Simulation summary

monoclinic AlGa₂AsTe₃ [Pc, #7] | HSE06 | theoretical energy gap: 1.07 eV
Nb3W(PO4)6 [R3] | HSE06 | theoretical energy gap: 0.24 eV
BiAlTeO6 [P-31c] | HSE06 | theoretical energy gap: 3.88 eV
triclinic In₇ScBi₈O₂₄ [P1, #1] | r2SCANh | theoretical energy gap: 4.17 eV
triclinic ZrAg₁₆Si₇S₂₄ [P1, #1] | r2SCANh | theoretical energy gap: 2.37 eV
cubic Na₂KSb [Fm3̄m, #225] | HSE06 with spin-orbit coupling | theoretical energy gap: 1.30 eV; vs experimental value: band gap 1.0 eV (cubic, p-type photocathode)
Ba3Zn2P4 [C2/m] | HSE06 | theoretical energy gap: 0.23 eV
tetragonal BeAg₂SiTe₄ [I4̄2m, #121] | G0W0 with spin-orbit coupling | theoretical energy gap: 0.84 eV
tetragonal In₂CuLiTe₄ [I4̄, #82] | HSE06 | theoretical energy gap: 1.58 eV
monoclinic Ga₂Sc₄O₉ [P2₁/c, #14] | HSE06 | theoretical energy gap: 5.50 eV
Sr2Mg(PO4)2 [P21/c] | HSE06 | theoretical energy gap: 6.69 eV
Er4OsBr4 [C2/c] | DD-r2SCANH (remark: 4f levels left out) | theoretical energy gap: 1.64 eV
orthorhombic MgGeO₃ (magnesium metagermanate) [Pbca, #61] | HSE06 | theoretical energy gap: 5.03 eV; vs experimental value: optical gap 5.68 eV (polycrystal, 295 K, diffuse reflectance)
cubic TiBi₁₂O₂₀ [I23, #197] | r2SCAN | theoretical energy gap: 2.86 eV; vs experimental value: band gap 3.1 eV (optical absorption edge)
Zr2RuRh [Fm-3m] | r2SCAN | theoretical energy gap: 0.00 eV
trigonal Bi₂Mg₂Ca [P3̄m1, #164] | HSE06 | theoretical energy gap: 1.06 eV